DFT results

compound; symmetry; system; method; remark; result; lab value
Al3NPAs; P3m1; -; PET-MAD-S 1.6 (machine-learned potential); -; volume per atom 18 Å³ per atom; -
SnSi2Ge3; P3m1; -1% uniaxial strain along [0001]; SevenNet-l3i5 (machine-learned potential); -; "strain energy per atom 0.655 meV atom⁻¹; uniaxial stress (+ tensile, − compressive) -0.875 GPa"; -
TaRe; Cmmm; +1% uniaxial strain along [010]; DFT (r2SCAN); -; calculated VBM–CBM gap 0.0 eV; -
ilmenite-type MgGeO3; -; -; PBE+U; -; volume per atom 10 Å³ per atom; volume 9.67 Å³/atom (diffraction)
CsCl-type RuGa; -; -; DFT-PBEsol; -; volume per atom 13 Å³ per atom; volume 13.64 Å³/atom (diffraction)
In4Al2N5P; P3m1; -; MACE-MPA-0 (machine-learned potential); -; lowest optical phonon frequency at Γ (imaginary shown as negative) 44.30 cm-1; -
BeZn3Te4; Cm; -; DFT-PBE; -; calculated VBM–CBM gap 1.6 eV; -
Zn4ZrSb2As2; P4/mmm; -3% biaxial strain in the (001) plane; DFT-PBE; doubtful; strain energy per atom 15.34 meV atom⁻¹; -
MgCd2HgSe4; Pmm2; -1.5% uniaxial strain along [010]; GLLB-SC; -; directionally averaged hole effective mass (harmonic mean) 0.631 mₑ; -
Ca2TiTaO6; I4/m; -; DFT-PBE; -; E_f -3.0 eV per atom; -
Ge3SiO8; R-3; -2.4% biaxial strain in the (0001) plane; DFT-PBEsol; -; strain perpendicular to the (0001) plane 1.448 %; -
SnZnS2; P-6m2; -; HSE06@PBE; -; calculated VBM–CBM gap 1.2 eV; -
Cs5RbF6; P-3m1; -; SevenNet-0 (machine-learned potential); -; incompressibility 18 GPa; -
β-NbNO; -; +3% biaxial strain in the (001) plane; DFT-PBEsol; doubtful; electron effective mass m* 1.27 mₑ; -
NbCoCu; Imma; -1.2% uniaxial strain along [001]; PET-OMat-S (machine-learned potential); -; volume per atom 13 Å³ per atom; -
Au; -; -; DFT-PBE; -; elastic constant C44 38.58 GPa; C44 41.5 GPa (single crystal)
P; -; atomically thin sheet, +1.6% uniaxial strain along a shortest lattice vector, other dimensions held; PW91; -; calculated VBM–CBM gap 0.8 eV; -
Sr2TiSnO6; I4/m; -0.75% uniaxial strain along [001]; DFT-PBEsol; doubtful; directionally averaged hole effective mass (harmonic mean) 1.711 mₑ; -
AlGa2N3; Cmc21; +1.2% uniaxial strain along [010]; HSE06@PBE; -; calculated direct gap E_g,dir 3.940 eV; AlGa2N3 (alloy, P63mc): band gap 4.09 eV (film, photoluminescence peak)
rock-salt RbCl; Fm-3m; at 6 GPa; GW (G0W0 from LDA); -; calculated VBM–CBM gap 8.3 eV; RbCl (NaCl type, Fm-3m) at ambient pressure: band gap 8.2 eV
Na6SiWO8; P2; -1% biaxial strain in the (100) plane; DFT (r2SCAN); -; electron effective mass m* 3.46 mₑ; -
In2BiBr; P-6m2; -; DFT (LDA); doubtful: it includes the strain energy of another functional's geometry; E_f -0.2 eV per atom; -
zinc-blende GaN; F-43m; at 1.5 GPa; DFT (LDA); -; volume per atom 11 Å³ per atom; GaN (P63mc) at ambient pressure: volume 11.52 Å³/atom (diffraction)
SnSiC2; P3m1; -2% uniaxial strain along [0001]; DFT-PBEsol; -; electron effective mass m* 0.39 mₑ; -
CoPdNi2; I-4m2; on the lattice of PtPdNi2; DFT-PBEsol; -; magnetic moment 0.9 Bohr magnetons per atom; -
CuPt-ordered Ga2PAs; R3m; -; PBE+D3(BJ); -; calculated VBM–CBM gap 0.7 eV; Ga2PAs (alloy, F-43m): band gap 2.0 eV (300 K)
löllingite-type RuAs2; -; +1.6% biaxial strain in the (001) plane; HSE06@PBE; -; calculated VBM–CBM gap 1.0 eV; unstrained RuAs2 (Pnnm): optical gap 0.8 eV (300 K, direct, approximate)
ZnWO4; P2/c; +1% biaxial strain in the (001) plane; MACE-MPA-0 (machine-learned potential); -; "strain energy per atom 1.385 meV atom⁻¹; average in-plane stress (σ_xx + σ_yy)/2 (tensile > 0) 1.843 GPa"; -
CrMoN2; P-3m1; -; PW91; -; "D(E) averaged from about 0.2 eV below to about 0.2 eV above E_F 0.646 states/eV per atom; average band velocity magnitude at E_F 4.541 10⁵ m/s"; -
Ge2SbAsTe5; P3m1; -; SCAN; -; calculated direct gap E_g,dir 0.190 eV; -
CaTiO3; P4mm; -; GW (G0W0 from PBE); -; calculated direct gap E_g,dir 4.704 eV; CaTiO3 (orthorhombic perovskite, Pnma): smallest direct gap 3.5 eV (Gamma-Gamma, approximate)
CuAlC2O6; R-3; -; revPBE; -; calculated VBM–CBM gap 1.3 eV; -